Calculated properties

Crystal & Symmetry & Case & lab value & Theory & Remark & Result \\
\hline
trigonal Al2 C4 Ti5 V1 & P-3m1 & - & - & r²SCAN & - & V/N 12.4 A^3/atom \\
tetragonal Ca1 N4 Si2 Zn1 & I-4 & - & - & rMGGAC & - & harmonic mean of the directional hole effective masses 2.759 m_0 \\
rock-salt ZrN & Fm-3m & +1.6% biaxial strain in the (110) plane, other dimensions held & unstrained ZrN (Fm-3m): electron–phonon coupling constant = 0.6266 (by McMillan's formula) & r²SCAN & - & electron-phonon coupling constant λ 0.919; electron mean free path at room temperature 4.146 nm \\
HfZrSnTe6 & P312 & - & - & HSE06+D3(BJ) & - & V/N 28.9 A^3/atom \\
rhombohedral Hf2 Rh1 Ta3 & R-3m & - & - & GGA-PBEsol & - & incompressibility 187 GPa \\
trigonal Hf1 Mg1 N2 & P3m1 & - & - & LDA & - & V/N 12.0 A^3/atom \\
monoclinic Cd2 O7 V2 & C2/m & - & - & PET-OMAD-S (machine-learned potential) & - & Voigt–Reuss–Hill shear modulus 26.33 GPa; Hill-averaged Young's modulus 72.07 GPa; polycrystalline Poisson's ratio ν (Hill average) 0.368; longitudinal sound speed in the polycrystalline material 5.167 km s⁻¹; speed of sound (shear waves, polycrystal) 2.358 km s⁻¹; Debye temperature derived from elastic moduli 328.4 K \\
triclinic Ni1 Se4 Te1 & P-1 & - & - & rVV10 & - & formation energy from the elements -0.03 eV per atom \\
In2GaSb3 & P3m1 & - & - & HSE12 & - & computed direct band gap 0.386 eV \\
Mg3Zn5Ge4 & P-43m & - & - & r2SCAN-L & - & formation energy from the elements -0.08 eV per atom \\
Hg4MnSe2Te3 & Imm2 & - & - & r²SCAN & not the ground state & total magnetic moment per atom 0.50 Bohr magnetons per atom \\
rhombohedral Ag1 Cl3 & R-3m & - & - & BEEF-vdW & - & min. optical phonon freq. at Γ (imag. as negative) -81.24 cm-1 \\